First-principles data

Li₂In₂SiSe₆ [Cc] by r2SCAN+rVV10 -> distance to the convex hull 0.0 meV/atom, atomisation energy per atom 3.58 eV per atom, mass per unit volume 4.47 g/cm³ [experiment: density = 4.489 g/cm³ (monoclinic, from X-ray cell)]
Sr3La(CN2)2F5 [Cm] by r²SCAN -> modulus of rigidity (G) 31.3 GPa, elastic modulus 83.4 GPa, transverse contraction ratio 0.33, mass per unit volume 4.44 g/cm³, bulk modulus B 82.3 GPa, Ranganathan–Ostoja-Starzewski anisotropy index 0.45
Sc₆AlSb₂ [P6̄2m] by r²SCAN -> magnitude of the Sb quadrupole coupling constant 36.1 MHz, highest nuclear quadrupole resonance frequency of antimony 10.8 MHz
K₂NaNiF₆ [I4/mmm] by r2SCAN+U -> cell volume per atom 13.6 Å3/atom
La₄Cu₆MnS₁₀ [P1̄] by r²SCAN -> C24 0.3 GPa, C25 -3.9 GPa, C26 -1.0 GPa, C34 3.8 GPa, C35 4.3 GPa, C36 -6.3 GPa
Sr₃Rh₂Ga₉ [Immm] by r²SCAN -> C44 34.7 GPa, C55 63.4 GPa, C66 34.8 GPa
HfTaCo2H6 [Amm2] by r²SCAN -> minimum Co–H interatomic distance 1.61 Å, minimum Ta–H interatomic distance 2.00 Å, minimum Hf–H interatomic distance 2.12 Å
La2CoCrO6 [R-3] by r2SCAN+U shifted to the HSE06 gap -> ordinary refractive index at 589 nm 2.39, n (E ∥ c, λ = 589 nm) 2.34
AgMn3Cl8 [C2/m] by r2SCAN+U+rVV10 -> minimum Ag–Cl interatomic distance 2.45 Å, minimum Mn–Cl interatomic distance 2.49 Å
ZrSn₃ [Cmcm] by r²SCAN -> Zr 4d electron count per atom (filled states) 3.2, zirconium 4d band centre (filled states only, Fermi level at zero) -2.49 eV, Sn 5s electron count per atom (filled states) 1.4, tin 5s band centre (filled states only, Fermi level at zero) -7.86 eV, Sn 5p electron count per atom (filled states) 2.6, tin 5p band centre (filled states only, Fermi level at zero) -3.67 eV
Hf2MoIr [Fm-3m] by r²SCAN -> 400–700 nm absorption cross section per volume of a sphere in water in the small-particle limit 10 μm²/μm³, 700–1350 nm absorption cross section per volume of a sphere in water in the small-particle limit 6.2 μm²/μm³
hexagonal magnesium boron nitride by r²SCAN -> in-plane electron effective mass m*_ab 0.31 m_e, electron effective mass along c 0.50 m_e
SrHfCu₁₀ [Pmmm] by r²SCAN -> Hf 5d electron count per atom (filled states) 3.1, hafnium 5d band centre (filled states only, Fermi level at zero) -2.68 eV, Cu 3d electron count per atom (filled states) 9.8, copper 3d band centre (filled states only, Fermi level at zero) -3.20 eV
HfZr₄Cu [P4/mmm] by r²SCAN -> bare plasma frequency ω_pl 3.78 eV, Fermi velocity v_F (rms) 3.23 ×10⁵ m/s, ρ·λ 12.3 ×10⁻¹⁶ Ω m², minimum plasma frequency 2.97 eV, largest intraband plasma frequency 4.13 eV, ρλ along the most favorable axis 10.1 ×10⁻¹⁶ Ω m²
Sc₄AsSe₃ [I4/mmm] by r²SCAN -> scandium 3d density of states at the Fermi energy per eV per scandium atom 0.80, arsenic 4s density of states at the Fermi energy per eV per arsenic atom 0.003, arsenic 4p density of states at the Fermi energy per eV per arsenic atom 0.057, selenium 4p density of states at the Fermi energy per eV per selenium atom 0.053
Cs₃Pu₂ZrTe₆ [C2/m] by r2SCAN+rVV10 -> distance to the convex hull 17 meV/atom, atomisation energy per atom 3.93 eV per atom, mass per unit volume 6.21 g/cm³, spin-orbit-corrected formation energy per atom -1.344 eV per atom
ZnMn₄F₁₀ [R3̄m] by r2SCAN+U shifted to the HSE06 gap -> n_∞ 1.55, ε_∞ 2.41, 589 nm refractive index 1.56, long-wavelength refractive-index anisotropy 0.003, birefringence at 589 nm 0.003, V_d 73
LaAu12Al6 [R-3m] by r²SCAN -> unscreened plasma energy of the conduction electrons 4.65 eV, lowest of the three principal unscreened plasma energies 4.35 eV, energy of the lowest plasmon mode 10.39 eV, plasmonic quality factor −ε_1/ε_2 at 633 nm 0.96, solar absorptivity of the opaque material 24 %, luminous transmittance T_lum for a 10 nm thin film 23 %
Li₂PdO₃ [C2/m] by r²SCAN -> theoretical energy gap 1.85 eV [experiment: band gap = 2.29 eV (UV-vis diffuse reflectance)]
C₁₄H₁₃NO₆ [P1̄] by r2SCAN+rVV10 -> ΔH_f -0.38 eV per atom
BaCeV₂O₈ [P3̄m1] by r²SCAN -> electric field gradient V_zz at V -0.76 ×10²¹ V/m², vanadium electric field gradient (EFG) asymmetry parameter 0.00, magnitude of the V quadrupole coupling constant 0.951 MHz, highest nuclear quadrupole resonance frequency of vanadium 0.204 MHz
K2Na2Gd4Nb2O13 [C2/c] by HSE -> theoretical energy gap 5.49 eV
PbPt(PO4)2 [C2/m] by r²SCAN -> distance to the convex hull 0.0 meV/atom, atomisation energy per atom 4.96 eV per atom, mass per unit volume 6.34 g/cm³, spin-orbit-corrected formation energy per atom -1.776 eV per atom
La₂Ni₄AlSi [P3̄m1] by r²SCAN -> La 5d electron count per atom (filled states) 2.2, lanthanum 5d band centre (filled states only, Fermi level at zero) -2.43 eV, La 4f electron count per atom (filled states) 0.2, lanthanum 4f band centre (filled states only, Fermi level at zero) -1.75 eV, Ni 3d electron count per atom (filled states) 8.9, nickel 3d band centre (filled states only, Fermi level at zero) -2.01 eV